When YNiO3 (R-3) is calculated with r2SCAN+U+rVV10, the mass per unit volume is 6.24 g/cm^3 and the formation energy ΔEcp relative to the most competing phases is 42 meV atom⁻¹.
We ran r2SCAN+rVV10 on KNaMn2O4 (P21/m) and found that its enthalpy of formation is -2.06 eV/atom.
When TbCd3 (Cmcm) is calculated with DFT-PBE, the mass per unit volume is 8.59 g/cm^3, the formation energy ΔEcp relative to the most competing phases is -36 meV atom⁻¹ and the N(EF) is 0.56 per eV per atom.
We ran DFT (r2SCAN) on tetragonal K2GaAlTe4 (I-4, No. 82) and found that its mass per unit volume is 3.91 g/cm^3, its formation energy ΔEcp relative to the most competing phases is 37 meV atom⁻¹ and its atomization energy per atom is 3.02 eV/atom.
We ran DFT (r2SCAN) on cubic LiZrRhIn (F-43m, No. 216) and found that its maximum atomic magnetic moment μ_max is 0.25 μ_B, its volume magnetization μ0M is 0.12 T, its magnitude of the spin polarization at the Fermi level is 10 % and its FM stabilisation energy against the most favourable competing order is 9 meV per magnetic atom.
We ran DFT (r2SCAN) on WNiBe (Cmcm) and found that its shear modulus μ is 143 GPa and its Young's modulus E is 363 GPa.
We ran DFT (r2SCAN) on rhombohedral TlVMo3S8 (R-3m, No. 166) and found that its enthalpy of formation is -0.97 eV/atom.
We ran PBE+U linear response on LiNi3FeO5 (Cm) (transition: Néel) and found that its paramagnetic Curie temperature θp from linear-response theory is -302 K, its width of the magnon spectrum calculated by linear response is 117 meV and its magnon velocity from linear response is 22.3 km/s.
We ran DFT (r2SCAN) on a (111)-oriented surface of cubic YRu (Pm-3m, No. 221) and found that its surface energy γ is 1.52 J m⁻².
We ran r2SCAN+U+rVV10 on Na3CrCl5 (Cmmm) and found that its net spin moment is 0.00 μB/atom.
When LiAuS (Fddd) is calculated with HSE06+D3, the net spin moment is 0.00 μB/atom.
When orthorhombic CsCu2I2Br (Cmcm, No. 63) is calculated with DFT (r2SCAN), the mass per unit volume is 4.84 g/cm^3 and the atomization energy per atom is 2.84 eV/atom.
When YIn2 (P63/mmc) is calculated with DFT (r2SCAN), the net spin moment is 0.00 μB/atom.
When KAg3ZrTe4 (P-43m) is calculated with hybrid DFT (HSE06), the calculated band gap Eg is 2.36 eV.
We ran DFT (r2SCAN) on rhombohedral LiMn2Ti3O8 (R3m, No. 160) and found that its maximum atomic magnetic moment μ_max is 4.07 μ_B, its volume magnetization μ0M is 0.00 T, its magnitude of the spin polarization at the Fermi level is 0.0 % and its FM stabilisation energy against the most favourable competing order is -17 meV per magnetic atom.
When tetragonal Cs2NiSb2 (I4/m, No. 87) is calculated with DFT (r2SCAN), the enthalpy of formation is -0.36 eV/atom.
When tetragonal CuAuI2 (I-42d, No. 122) is calculated with hybrid DFT (HSE06), the calculated Eg^dir is 1.52 eV.
We ran DFT (r2SCAN) on hexagonal Li5ON (P6_3/mmc, No. 194) and found that its enthalpy of formation is -1.07 eV/atom.
We ran r2SCAN+rVV10 on tetragonal (NH4)2RuCl6 (I4/mmm, No. 139) and found that its net spin moment is 0.00 μB/atom.
When orthorhombic Mg2MnH7 (Pmmn, No. 59) is calculated with DFT (r2SCAN), the net spin moment is 0.00 μB/atom.
We ran DFT-PBE on orthorhombic CsTlSe (Pnma, No. 62) and found that its net spin moment is 0.00 μB/atom.
We ran r2SCAN+U on tetragonal Sr2CrF6 (I4/mmm, No. 139) and found that its mean atomic volume is 14.7 Å³ per atom.
We ran hybrid DFT (HSE06) on PbHfO3 (R3c) and found that its calculated band gap Eg is 4.08 eV. As measured, PbHfO3 (perovskite, Pbam) has a band gap of 3.4 eV (optical measurement).
When tetragonal Na2LiPS4 (I-4, No. 82) is calculated with hybrid DFT (HSE06), the calculated band gap Eg is 3.61 eV.